Calculated properties

DFT-PBEsol predicts that Co3NiSi4 in No. 146 has a formation energy from the elements of -0.69 eV per atom. DFT-PBEsol predicts that Ga4N2PAs in No. 6 has a density ρ of 5.335 g/cc, an average distance from each atom to its closest neighbor of 2.074 Å, a unit cell dimension a of 5.930 Å, a unit cell dimension b of 3.522 Å, a c-axis length of 6.151 Å and a cell angle beta (conventional cell) of 90.03 degrees. PBE+D3(BJ) predicts that PTaF8 in No. 65 (remark: without LO-TO splitting) has a highest Γ-point phonon frequency of 667 cm^-1. DFT-PBEsol predicts that Hf2Zr2C3N in No. 160 (uniaxial [0001] strain of +3%) has a unit cell dimension a of 3.246 Å, a c-axis length of 32.89 Å, a density ρ of 9.785 g/cc, an average distance from each atom to its closest neighbor of 2.292 Å, a d_min(Zr–first shell) of 2.280 Å and a maximum first-shell bond length around zirconium of 2.363 Å. DFT-PBE predicts that MnHfO3 in No. 161 (under biaxial strain of +0.75% in the (0001) plane) has a me* of 0.92 m_e. DFT-PBEsol gives Sn2NbZrO6 in No. 123 a volume of 13.6 Å3/atom. DFT-PBE gives SnC in No. 194 (remark: doubtful) a near-Fermi-level density of states (DOS, window half-width ≈ 0.2 eV) of 0.074 states/eV per atom. MACE-MPA-0 (machine-learned potential) gives Ca2SbPO6 in No. 225 a volume of 12.4 Å3/atom. DFT-PBEsol gives ordered PbHf0.5Ti0.5O3 in No. 25 (uniaxial [010] strain of +1%) a strain energy Es of 0.799 meV atom⁻¹ and an applied uniaxial stress (σ > 0 for tension) of 2.087 GPa. DFT (LDA) predicts that cadmoselite (CdSe) has a volume of 27.2 Å3/atom. Experimentally, it has a volume of 28.05 Å³/atom (diffraction). optB88-vdW gives CuCl in P4/nmm (remark: doubtful: it relaxed to a cell whose proportions differ from the given one's by over 8%) a volume of 19.1 Å3/atom. Measurements on CuCl (P63mc) find a volume of 21.25 Å³/atom (diffraction). DFT-PBE predicts that MoCrSb4 in P2 (-2% biaxial strain in the (010) plane) has a magnetic moment per atom of 0.00 μB/atom. DFT-r2SCAN predicts that PtPd in No. 227 has a relative energy E_rel (reference: R-3m ordering) of 1.699 meV atom⁻¹. DFT-PBE predicts that ZnO in No. 136 has an energy relative to wurtzite of 23.19 meV atom⁻¹. WC predicts that fluorite RuO2 (pressurized to 3 GPa) (remark: doubtful: it includes the strain energy of another functional's geometry) has a relative enthalpy ΔH (vs. rutile phase) of 142.7 meV atom⁻¹. DFT-PBE predicts that Nb4NiSi in No. 124 has a formation energy from the elements of -0.37 eV per atom.